Nb3RuCN2 (I4mm), at 2 GPa by PBE => volume 12 Å³/atom
Ag₅SbS₄ (Cmc2₁) by HSEsol => calculated band gap 1.3 eV; vs experiment: band gap 1.62 eV (stephanite, powder, diffuse reflectance spectroscopy)
tantalum(III) nitride (F4̄3m), constrained to the HfN lattice by r²SCAN => calculated band gap 0.0 eV; vs experiment: unstrained TaN (ε, hexagonal B35): band gap 0 eV (a metal, no gap)
PbTa₂SiGe₄ (P4̄2m), ε_biax = +2% in the (001) plane by PBE => strain normal to the (001) plane -2.760 %
Mo3Ag (P2/m) by PET-OMAD-S (machine-learned potential) => volume 16 Å³/atom
indium gallium arsenide (InGaAs₂) (Cm), Cm configuration, 61% heteroatomic pairs by r²SCAN => volume 26 Å³/atom
gold bismuth chloride (AuBiCl₄) (Cmmm) by PBE+D3(BJ) => density 5.275 g/cm³, mean distance to the nearest neighbour 2.685 Å, lattice constant a 8.811 Å, lattice constant b 9.737 Å, lattice constant c 4.020 Å, mean distance from the Cl site to its first shell of neighbours 2.696 Å
MnFePtNi intermetallic (Pmmm), ε_biax = +2.4% in the (010) plane by PBEsol => net moment 1.8 μB/atom